ZB InP
functional: r²SCAN
average volume per atom: 25.8 Å3/atom
expt.: volume = 25.27 Å³/atom (diffraction)

Na2AcCmPo4 (I-4m2)
functional: r²SCAN
average volume per atom: 37.5 Å3/atom

CeCo3Si2 (P6/mmm)
functional: GGA-PBE
average volume per atom: 14.0 Å3/atom

AlBO3 (Pbca)
functional: r2SCAN0
average volume per atom: 7.6 Å3/atom
expt.: AlBO3 (R-3c): volume = 7.91 Å³/atom (diffraction)

B1 CdTe
functional: GGA-PBE
average volume per atom: 28.7 Å3/atom
expt.: CdTe (F-43m): volume = 34.01 Å³/atom (diffraction)

AsS3 (P6)
functional: vdW-DF-cx
average volume per atom: 28.5 Å3/atom

rhombohedral RbGeI3 (R3m)
functional: r2SCAN+rVV10
average volume per atom: 41.2 Å3/atom
expt.: RbGeI3 (Pm-3m): volume = 43.07 Å³/atom (diffraction)

AgGeI3 (P3m1)
functional: r2SCAN+D4
average volume per atom: 35.8 Å3/atom

Na2Cu5S5 (P-6m2)
functional: r²SCAN
average volume per atom: 17.0 Å3/atom

LaPt2Sn2 (P21/m)
functional: r²SCAN
average volume per atom: 24.2 Å3/atom

IO2Pa (C2/m)
functional: r2SCAN+rVV10
average volume per atom: 22.0 Å3/atom

BrInO3Te (P21/c)
functional: r2SCAN+rVV10
average volume per atom: 17.2 Å3/atom

epsilon-FeSi (P213)
functional: r2SCAN+rVV10
average volume per atom: 10.8 Å3/atom

Li2NiSi3 (P63/mmc)
functional: r²SCAN
average volume per atom: 13.2 Å3/atom

Br2Cl7Fe2Tl3 (Cm)
functional: r2SCAN+U+rVV10
average volume per atom: 25.9 Å3/atom

K2B11C (P4mm)
functional: r²SCAN
average volume per atom: 10.3 Å3/atom

HfRu2Si (Fm-3m)
functional: r²SCAN
average volume per atom: 14.5 Å3/atom

Mn2VSbO6 (P21/c)
functional: r2SCAN+U
average volume per atom: 10.9 Å3/atom

AsCoO5V (C2/c)
functional: r2SCAN+U
average volume per atom: 11.8 Å3/atom

K3Na2Se4I (P63/mmc)
functional: r2SCAN+rVV10
average volume per atom: 32.4 Å3/atom

BiO3V (Cc)
functional: PBE+U
average volume per atom: 12.8 Å3/atom

LuMg2RbSe4 (R-3m)
functional: r2SCAN+rVV10
average volume per atom: 27.7 Å3/atom

Be2P2O7 (C2)
functional: r2SCAN+rVV10
average volume per atom: 11.6 Å3/atom

AgPtO3 (Cc)
functional: r²SCAN
average volume per atom: 11.5 Å3/atom

GeSiSn2 (I-42d)
functional: r²SCAN
average volume per atom: 28.0 Å3/atom

AgCuF4K (I-4m2)
functional: r2SCAN+rVV10
average volume per atom: 15.5 Å3/atom

Be2Os4Si3 (Cmmm)
functional: r²SCAN
average volume per atom: 11.8 Å3/atom

BaBe4F10 (I-4)
functional: r2SCAN+rVV10
average volume per atom: 15.4 Å3/atom

AsGeTe (R3m)
functional: r2SCAN+D4
average volume per atom: 25.9 Å3/atom

BiCdF6Rb (P-6)
functional: r²SCAN
average volume per atom: 14.3 Å3/atom

CuLuTe2 (P21/m)
functional: r²SCAN
average volume per atom: 27.1 Å3/atom

AgI3 (R-3m)
functional: GGA-PBE
average volume per atom: 41.2 Å3/atom